WC gives CdAu5Zn2 (I4/mmm, no. 139) a mean density of states in a window of roughly ±0.2 eV centred on EF of 0.296 states/eV per atom.

WC gives YZn2O6 (P-31m, no. 162) (lattice parameters set to YMn2O6 values) (remark: doubtful: the cells may be in different spin or electronic states, so their differences needn't come from the stated change) a mean density of states in a window of roughly ±0.2 eV centred on EF of 1.277 states/eV per atom.

r2SCAN+rVV10 gives 1T-SiTe2 (P-3m1) (-3% uniaxial strain along [11-20]) a mean density of states in a window of roughly ±0.2 eV centred on EF of 0.376 states/eV per atom and a mean Fermi velocity ⟨vF⟩ of 5.604 10⁵ m/s.

mBEEF gives BiGaAs2 (R3m, no. 160) a mean density of states in a window of roughly ±0.2 eV centred on EF of 0.254 states/eV per atom and a mean Fermi velocity ⟨vF⟩ of 5.029 10⁵ m/s.

r2SCAN meta-GGA predicts that YPtAu4 (F-43m, no. 216) has a mean density of states in a window of roughly ±0.2 eV centred on EF of 0.536 states/eV per atom.

DFT (PBEsol) predicts that Y3PtAg2 (P4/mmm, no. 123) has a mean density of states in a window of roughly ±0.2 eV centred on EF of 0.752 states/eV per atom, a Voigt–Reuss–Hill shear modulus of 35.98 GPa, a polycrystalline Young's modulus (Hill) of 94.90 GPa, a c11 of 136.2 GPa, a c12 of 64.52 GPa and a c13 of 65.85 GPa.

DFT (PBEsol) predicts that TaNbCr2Co2 (Imm2, no. 44) has a mean density of states in a window of roughly ±0.2 eV centred on EF of 1.352 states/eV per atom.

DFT-LDA predicts that Ir2AgCuAl6 (P3m1, no. 156) has a mean density of states in a window of roughly ±0.2 eV centred on EF of 0.248 states/eV per atom.

TM gives Mo2VSi2 (P4/mbm, no. 127) (-2.4% isotropic strain within the (001) plane) a mean density of states in a window of roughly ±0.2 eV centred on EF of 0.802 states/eV per atom.

DFT-LDA gives A15 V3Ga (treated as non-magnetic) a mean density of states in a window of roughly ±0.2 eV centred on EF of 1.850 states/eV per atom and an energy relative to the solution obtained from ferromagnetic initial spins of 0.00 meV per V atom.

AM05+SOC predicts that CsTcF6 (R-3m, no. 166) (remark: doubtful: a missing or small moment may come from starting with too little spin, or none) has a mean density of states in a window of roughly ±0.2 eV centred on EF of 1.694 states/eV per atom.

r2SCAN+rVV10 predicts that FePtPdCu (F-43m, no. 216) has a mean density of states in a window of roughly ±0.2 eV centred on EF of 0.563 states/eV per atom, a mean Fermi velocity ⟨vF⟩ of 4.152 10⁵ m/s, a DOS spin polarization near EF of -61.90 % and a largest single-site spin moment (m_max) of 3.454 Bohr magnetons.

SOGGA gives TaSi2 (C2/m) (on the lattice of TaAs2) a mean density of states in a window of roughly ±0.2 eV centred on EF of 0.598 states/eV per atom.

mBEEF predicts that Pt3CuGe6 (R-3m, no. 166) (uniaxially strained by +1% along [0001]) has a mean density of states in a window of roughly ±0.2 eV centred on EF of 0.332 states/eV per atom.

DFT (PBEsol) gives LaRhPdSbAs (P4/nmm, no. 129) a mean density of states in a window of roughly ±0.2 eV centred on EF of 0.441 states/eV per atom.

As measured, EuCuAs (P63/mmc) has an ordered moment of 6.95 μB (for Eu, at 1.5 K, by neutron diffraction, on a powder). BEEF-vdW predicts that EuCuAs (P-62m, no. 189) has a mean density of states in a window of roughly ±0.2 eV centred on EF of 0.970 states/eV per atom, a DOS spin polarization near EF of 95.94 % and a largest single-site spin moment (m_max) of 6.585 Bohr magnetons.

DFT (PBEsol) predicts that NbRu2Co (Pmm2, no. 25) has a mean density of states in a window of roughly ±0.2 eV centred on EF of 1.098 states/eV per atom.

DFT (PBEsol) gives VMnIrRh (Pmmm, no. 47) (+4.5% isotropic strain within the (001) plane) (remark: doubtful) a mean density of states in a window of roughly ±0.2 eV centred on EF of 0.949 states/eV per atom, a mean Fermi velocity ⟨vF⟩ of 3.790 10⁵ m/s, a DOS spin polarization near EF of -22.76 %, a largest single-site spin moment (m_max) of 2.273 Bohr magnetons, a magnetocrystalline anisotropy per atom (positive favours an easy axis over an easy plane) of -0.408 meV/atom and a Ku of -4.852 MJ/m³.

DFT (PBEsol) predicts that Ta2ZnC (R-3m, no. 166) (lattice parameters set to Mo2ZnC values) has a mean density of states in a window of roughly ±0.2 eV centred on EF of 0.275 states/eV per atom, a mean Fermi velocity ⟨vF⟩ of 3.821 10⁵ m/s, a Voigt–Reuss–Hill shear modulus of 119.2 GPa, a polycrystalline Young's modulus (Hill) of 311.7 GPa, a c11 of 472.3 GPa and a c12 of 196.6 GPa.

rSCAN gives Mo2GaC MAX phase (P63/mmc) (-2.4% uniaxial strain along [0001]) a mean density of states in a window of roughly ±0.2 eV centred on EF of 0.543 states/eV per atom.

WC predicts that Zr4WC4 (I4/m) has a mean density of states in a window of roughly ±0.2 eV centred on EF of 0.415 states/eV per atom.

r2SCAN meta-GGA gives LaPd2 (Fd-3m, no. 227) (remark: doubtful: two programs disagree under PBEsol) a mean density of states in a window of roughly ±0.2 eV centred on EF of 0.464 states/eV per atom.

r2SCAN+SOC predicts that K2TaAlO6 (Fm-3m, no. 225) (uniaxially strained by -3% along [001]) has a mean density of states in a window of roughly ±0.2 eV centred on EF of 0.587 states/eV per atom, an energy relative to the unstrained structure of 9.742 meV/atom and a longitudinal stress in uniaxial tension (+) or compression (−) of -9.221 GPa.

r2SCAN meta-GGA predicts that Mo5Ru2 (C2/m) has a mean density of states in a window of roughly ±0.2 eV centred on EF of 0.850 states/eV per atom.

DFT (PBEsol) gives CaLaZn (I4mm, no. 107) (uniaxially strained by +1.6% along [100]) a mean density of states in a window of roughly ±0.2 eV centred on EF of 0.838 states/eV per atom, a mean Fermi velocity ⟨vF⟩ of 2.836 10⁵ m/s, an energy relative to the unstrained structure of 1.096 meV/atom and a longitudinal stress in uniaxial tension (+) or compression (−) of 0.741 GPa.

r2SCAN-L gives ψ-Au3In2 a mean density of states in a window of roughly ±0.2 eV centred on EF of 0.285 states/eV per atom.

DFT (PBEsol) gives Zn2LaAuTe4 (P2/m, no. 10) (pressure: 3 GPa) (remark: doubtful: the cell's symmetry or starting geometry may have kept it from a lower structure) a mean density of states in a window of roughly ±0.2 eV centred on EF of 0.285 states/eV per atom.

DFT (PBEsol) gives Zr4GaSiC2 (P-6m2, no. 187) a mean density of states in a window of roughly ±0.2 eV centred on EF of 0.344 states/eV per atom.

r2SCAN+rVV10 gives Nb2C (P-3m1, no. 164) a mean density of states in a window of roughly ±0.2 eV centred on EF of 0.334 states/eV per atom and a mean Fermi velocity ⟨vF⟩ of 3.307 10⁵ m/s.

DFT (PBEsol) gives Ni2PtAl3 (P3m1, no. 156) (-1% isotropic strain within the (10-10) plane) a mean density of states in a window of roughly ±0.2 eV centred on EF of 0.492 states/eV per atom, an energy relative to the unstrained structure of 2.092 meV/atom and a ⟨σ∥⟩ (tension positive) of -2.607 GPa.

r2SCAN-L gives Y4Ir3Au (P4/mmm, no. 123) (pressure: 6 GPa) (remark: doubtful) a mean density of states in a window of roughly ±0.2 eV centred on EF of 0.420 states/eV per atom.

DFT-LDA predicts that Pd5Ag4 (I4/mmm, no. 139) has a mean density of states in a window of roughly ±0.2 eV centred on EF of 0.568 states/eV per atom.